DFT results

rhombohedral Ge$_{2}$BiSbTe$_{5}$ in R3m by r²SCAN+rVV10 -> lattice parameter a 4.239 Å, cell length c 53.98 Å, volumetric mass density 6.606 g/cc, average nearest-neighbour interatomic distance 2.952 Å
monoclinic Ti$_{2}$IrNiSi$_{2}$ in P2$_{1}$/m, under uniaxial strain of -1.5% in the [001] direction by DFT (PBE) -> lattice parameter a 6.251 Å, b 3.783 Å, cell length c 7.055 Å, volumetric mass density 8.018 g/cc, average nearest-neighbour interatomic distance 2.426 Å, distance from silicon to the closest atom in its first coordination shell 2.300 Å
trigonal Ga$_{2}$AlP$_{3}$ in P3m1, +2% (0001) biaxial strain by DFT (PBEsol) -> lattice parameter a 3.930 Å, cell length c 9.346 Å, volumetric mass density 3.446 g/cc, average nearest-neighbour interatomic distance 2.363 Å, distance from phosphorus to the closest atom in its first coordination shell 2.356 Å, maximum distance from P to its first-shell neighbors 2.391 Å
monoclinic GaAlB$_{2}$N$_{4}$ in Cm, -1.2% (001) biaxial strain by DFT (PBEsol) -> lattice parameter a 10.38 Å, b 2.793 Å, cell length c 5.023 Å, volumetric mass density 4.459 g/cc, average nearest-neighbour interatomic distance 1.658 Å, distance from nitrogen to the closest atom in its first coordination shell 1.519 Å
alpha-BiB3O6 in C2, +2.25% biaxial strain in the (100) plane by DFT (PBE) -> lattice parameter a 6.765 Å, cell length c 6.848 Å, volumetric mass density 4.375 g/cc, average nearest-neighbour interatomic distance 1.458 Å, distance from boron to the closest atom in its first coordination shell 1.344 Å, maximum distance from B to its first-shell neighbors 1.509 Å; vs expt.: BiB3O6 (monoclinic, C2): a = 7.116, b = 4.993, c = 6.508 Å (crystal structure from earlier work, on the paper's own axes); unstrained BiB3O6 (C2): density = 4.9 g/cm³
rhombohedral Sn$_{3}$ZnO$_{4}$ in R3m by rev-vdW-DF2 -> lattice parameter a 3.740 Å, cell length c 33.65 Å, volumetric mass density 5.931 g/cc, average nearest-neighbour interatomic distance 2.153 Å, distance from zinc to the closest atom in its first coordination shell 2.011 Å, maximum distance from Zn to its first-shell neighbors 2.178 Å
wurtzite germanium carbide, P = 3 GPa by DFT (PBEsol) -> lattice parameter a 3.200 Å, cell length c 5.268 Å, volumetric mass density 6.015 g/cc, average nearest-neighbour interatomic distance 1.962 Å, distance from carbon to the closest atom in its first coordination shell 1.962 Å, maximum distance from C to its first-shell neighbors 1.973 Å
monoclinic Au$_{7}$Cu in C2/m, +1% (100) biaxial strain by DFT (PBEsol) -> lattice parameter a 9.860 Å, b 5.810 Å, cell length c 5.016 Å, volumetric mass density 17.82 g/cc, average nearest-neighbour interatomic distance 2.804 Å, distance from gold to the closest atom in its first coordination shell 2.753 Å
monoclinic Hg$_{4}$Zn$_{2}$Se$_{3}$Te$_{3}$ in Pm, +1% (100) biaxial strain by DFT (PBEsol) -> lattice parameter a 7.468 Å, b 4.401 Å, cell length c 10.83 Å, volumetric mass density 7.247 g/cc, average nearest-neighbour interatomic distance 2.615 Å, distance from zinc to the closest atom in its first coordination shell 2.473 Å
orthorhombic Li$_{3}$VO$_{3}$ in Fmm2 by PBE+U -> lattice parameter a 11.81 Å, b 11.99 Å, cell length c 8.356 Å
hexagonal VIr$_{3}$B$_{4}$ in P6$_{3}$/m by DFT (PBE) -> lattice parameter a 7.455 Å, cell length c 3.490 Å
Al2NP in R3m, +1.5% biaxial strain in the (0001) plane by DFT (PBE) -> lattice parameter a 3.534 Å, cell length c 17.37 Å, volumetric mass density 2.625 g/cc, average nearest-neighbour interatomic distance 2.050 Å, distance from nitrogen to the closest atom in its first coordination shell 1.910 Å, maximum distance from N to its first-shell neighbors 2.105 Å
monoclinic Ti$_{2}$VCN$_{2}$ in C2/m, -1% (100) biaxial strain by DFT (PBEsol) -> lattice parameter a 5.157 Å, b 8.779 Å, cell length c 5.087 Å, volumetric mass density 5.698 g/cc, average nearest-neighbour interatomic distance 2.052 Å, distance from titanium to the closest atom in its first coordination shell 2.073 Å
ZrGe2SiO8 in Imm2, at 4 GPa by r2SCAN meta-GGA -> lattice parameter a 6.211 Å, b 6.390 Å, cell length c 5.873 Å, volumetric mass density 5.593 g/cc, average nearest-neighbour interatomic distance 1.838 Å, avg. NN distance at the Zr site (6 neighbors) 2.040 Å
tetragonal PbSnSeTe in P4/mmm by DFT (PBE) -> lattice parameter a 4.482 Å, cell length c 6.303 Å, volumetric mass density 6.984 g/cc, average nearest-neighbour interatomic distance 3.151 Å, distance from tin to the closest atom in its first coordination shell 3.151 Å, maximum distance from Sn to its first-shell neighbors 3.169 Å
monoclinic NaCrOF$_{3}$ in P2$_{1}$ by PBE+U -> lattice parameter a 5.261 Å, b 5.069 Å, cell length c 6.520 Å, β (conventional cell) 109.6 degrees